PdPbSb (#198) by r2SCAN -> atomic volume 25 Å^3/atom
Si8BSb (I-4) by r2SCAN -> atomic volume 19 Å^3/atom
ZrGeSb (#129) by r2SCAN+rVV10 -> atomic volume 21 Å^3/atom
LuCoRh2B2 (#65) by r2SCAN+rVV10 -> atomic volume 12 Å^3/atom
Li2YSn (#216) by r2SCAN -> atomic volume 22 Å^3/atom
CuCd2AlTe4 (#121) by HSE06 -> atomic volume 31 Å^3/atom
ScAsP4 (P21/m) by HSE06 -> atomic volume 19 Å^3/atom
Th3Pa2SiBi3 (#193) by r2SCAN+rVV10 -> atomic volume 28 Å^3/atom
B1 yttrium mononitride by PBEsol -> atomic volume 14 Å^3/atom [observed: volume = 14.50 Å³/atom (diffraction)]
Sr2IrH5 (I4mm) by r2SCAN -> atomic volume 14 Å^3/atom
AuSCl (#14) by r2SCAN+D4 -> atomic volume 24 Å^3/atom
RhCuH2 (#115) by r2SCAN -> atomic volume 8 Å^3/atom
Ti2PtH2 (#139) by r2SCAN -> atomic volume 10 Å^3/atom
BeIn2Te4 (#121) by r2SCAN+rVV10 -> atomic volume 32 Å^3/atom
LuS3 (#63) by r2SCAN+rVV10 -> atomic volume 19 Å^3/atom
MgAuGa (#216) by r2SCAN -> atomic volume 20 Å^3/atom [observed: MgAuGa (P-62m): volume = 17.62 Å³/atom (296 K, diffraction)]
Ca2SnAsBr5 (#156) by r2SCAN+rVV10 -> atomic volume 32 Å^3/atom
Cu2ZrBr6 (Cm) by r2SCAN+rVV10 -> atomic volume 27 Å^3/atom
β-tellurium trioxide by r2SCAN -> atomic volume 12 Å^3/atom [observed: volume = 11.27 Å³/atom (diffraction)]
HgSnP2Se6 (#4) by r2SCANh -> atomic volume 28 Å^3/atom
PrBiO3 (Pnma) by r2SCAN -> atomic volume 17 Å^3/atom
HfWSi (#189) by rev-vdW-DF2 -> atomic volume 16 Å^3/atom
Sr3CaSi2S8 (P1) by r2SCAN -> atomic volume 24 Å^3/atom
Pd7Ga3 (#12) by r2SCAN -> atomic volume 15 Å^3/atom